formula & space group & case & experimental value & functional & result \\
\hline
B2 potassium iodide & - & - & bulk modulus = 24.2 GPa (8-coordinate, high-pressure phase) & DFT (PBE) & compression modulus 13 GPa \\
TaMoN2 & P-6m2 & - & - & DFT (PBE) & mean density of states in a window of roughly ±0.2 eV centred on E_F 0.409 states/eV per atom \\
IrNiCu2 & P4mm & - & - & MS2 & mean density of states in a window of roughly ±0.2 eV centred on E_F 1.024 states/eV per atom; average Fermi velocity 2.723 10⁵ m/s \\
cubic lead hafnate & - & relaxed from Pmmm & PbHfO3 (Pbam): volume = 13.97 Å³/atom (diffraction) & PBE+rVV10L & average volume per atom 14.2 Å³ per atom \\
W3MoCrN5 & P3m1 & +1% uniaxial strain along [0001] & - & SevenNet-l3i5 (machine-learned potential) & ΔE vs. the undeformed cell 1.782 meV per atom; applied uniaxial stress (σ > 0 for tension) 5.589 GPa \\
SnGe3SSe3 & Pm & uniaxial strain ∥ [010]: +3.6%, transverse dimensions constant & - & DFT-LDA & ΔE vs. the undeformed cell 7.672 meV per atom; applied uniaxial stress (σ > 0 for tension) 3.145 GPa \\
CoAg2Al5 & P-3m1 & -0.8% uniaxial strain along [0001] & - & PET-OMat-S (machine-learned potential) & average volume per atom 15.6 Å³ per atom \\
Cu2MnGaSe4 & I-4 & +1.6% (001) biaxial strain & - & PET-OMat-S (machine-learned potential) & average volume per atom 22.6 Å³ per atom \\